Computed values

1. tetragonal Y₃Si₆N₁₁ [P4bm], +3% biaxial strain in the (001) plane: DFT (r2SCAN) lattice parameter a 10.20 Å, c 4.797 Å, mass per unit volume 3.925 g/cc, mean nearest-neighbour (NN) spacing 1.828 Å, minimum distance from Si to its nearest neighbors 1.702 Å, longest Si bond length in the first coordination shell 1.772 Å
2. orthorhombic C₃Si₇ [Imm2]: DFT (PBEsol) ΔEf 0.15 eV/atom
3. calcite-type MgCO₃: GW (G0W0 from PBE) computed E_gap 8.26 eV
4. TaSe₂, two-dimensional crystal, +3% uniaxial strain along a shortest lattice vector, other dimensions held: WC N(E) within ~0.2 eV of EF 0.791 states/eV per atom
5. cubic KSrZrBiO₆ [F-43m]: DFT (PBE) computed E_gap 1.23 eV
6. w-BN [P63mc], -3% biaxial strain in the (10-10) plane, other dimensions held: DFT (PBEsol) (remark: without LO-TO splitting) highest optical phonon frequency at Γ 1170 cm-1 [expt.: unstrained BN (hexagonal, AA' stacking, P63/mmc): highest zone-centre phonon 1366 cm⁻¹ (Raman spectroscopy)]
7. Heusler YAu₂In: DFT (PBEsol) (remark: without LO-TO splitting) highest optical phonon frequency at Γ 153 cm-1
8. orthorhombic EuRhAl₄ [Pmma]: PBE+U cell volume per atom 19.3 Å3/atom